Ba2SnOS3 (space group Ama2, No. 40) was studied in r2SCAN+rVV10, where its volume per atom equals 26.8 Å³/atom. HgNb2CTe2 (space group P-3m1, No. 164) was studied in r²SCAN, where its net magnetization equals 0.00 μB/atom. MgFeO2 (space group I41/amd) was studied in PBE+U, where its maximum on-site magnetic moment equals 3.36 Bohr magnetons, its Js equals 0.00 T and its FM stabilisation energy against the most favourable competing order equals -23 meV per magnetic atom. Mn4CSe2 (space group I4122) was studied in r²SCAN, where its density equals 5.06 g/cc, its energy relative to competing phases equals 370 meV/atom and its cohesive energy Ec equals 3.86 eV atom⁻¹. RbPaSe3 (space group Pm-3m, No. 221) (element: Rb) was studied in r2SCAN+rVV10, harmonic, where its lowest zone-centre optical mode frequency calculated with r2SCAN (negative if imaginary) equals 51 cm-1, its highest q = 0 phonon frequency from the analytic part of the r2SCAN dynamical matrix equals 195 cm-1, its min. cell-doubling phonon freq. (r2SCAN, imaginary as negative) equals -27 cm-1, its frequency of the most unstable phonon mode from r2SCAN (negative, or 0 if all modes are stable) equals -27 cm-1, its maximum phonon wavenumber at the r2SCAN level equals 272 cm-1 and its octahedral rotation mode frequency (r2SCAN, negative means imaginary) equals -27 cm-1. BaIr2Ga2 (space group I4/mmm, No. 139) (spin-restricted) was studied in r²SCAN, where its volume per atom equals 20.6 Å³/atom. Bi3Ga2Te3Br9 (space group C2/m) (no spin) was studied in r2SCAN+D4, where its formation energy per atom equals -0.68 eV atom⁻¹. Within r²SCAN, Li3W2N4 (space group R-3m, No. 166) is found to have a volume per atom of 10.5 Å³/atom. Within r²SCAN, Cs5Cd2Tl11 (space group Amm2, No. 38) is found to have a rigidity modulus of 7 GPa and a Young's modulus E of 18 GPa. Li2AgF6 (space group P21/c) was studied in r²SCAN, where its volume per atom equals 11.0 Å³/atom. Within r2SCANh, YHfO3F (space group P2_1/c, No. 14) is found to have a formation energy per atom of -4.01 eV atom⁻¹. cubic ZnIn2S4 (space group Fd-3m, No. 227) was studied in GGA-PBE, where its volume per atom equals 22.1 Å³/atom. As measured, ZnIn2S4 (Fd-3m) has a volume of 21.21 Å³/atom (diffraction). KFeO2 (space group Pna2_1, No. 33) was studied in r²SCAN, where its net magnetization equals 0.00 μB/atom. PdSnF6 (space group Fm-3m, No. 225) was studied in HSE, where its formation energy per atom equals -2.13 eV atom⁻¹. Within r2SCAN+rVV10, MoCl4 (space group Immm, No. 71) is found to have a maximum on-site magnetic moment of 0.63 Bohr magnetons, a Js of 0.10 T, an absolute value of the spin polarization at EF of 100 % and a FM stabilisation energy against the most favourable competing order of 2 meV per magnetic atom. Within G₀W₀@r2SCAN, Li7N2Br (space group R-3m, No. 166) (start: r²SCAN) is found to have a minimum direct G0W0 band gap (r2SCAN starting point) of 3.03 eV and a G₀W₀/r²SCAN gap difference Eg(direct) − Eg(fundamental) of 0.06 eV. RbCoFeF7 (space group Pc, No. 7) was studied in r2SCAN+U, where its net magnetization equals 0.00 μB/atom. Within r²SCAN, KAlO2 (space group Pna2_1, No. 33) is found to have a net magnetization of 0.00 μB/atom. Ba2CdBeTe4 (space group I-42m, No. 121) was studied in r2SCAN+rVV10, where its density equals 5.99 g/cc, its energy relative to competing phases equals 102 meV/atom and its cohesive energy Ec equals 3.66 eV atom⁻¹. Within HSE, NaBr2 (space group C2/m) is found to have a calculated Eg of 3.15 eV. BeHCl (space group P2_1/c, No. 14) was studied in r2SCAN+rVV10, where its formation energy per atom equals -0.90 eV atom⁻¹. Within r²SCAN, Sc2Pt3Ga (space group P-3m1, No. 164) is found to have a density of 12.33 g/cc, a cohesive energy Ec of 5.76 eV atom⁻¹ and a total density of states (TDOS) at EF of 0.47 per eV per atom. HgSnF6 (space group R-3, No. 148) was studied in optB86b-vdW, where its volume per atom equals 15.1 Å³/atom. Within r²SCAN, SrCdSn (space group P6_3mc, No. 186) is found to have a net magnetization of 0.00 μB/atom.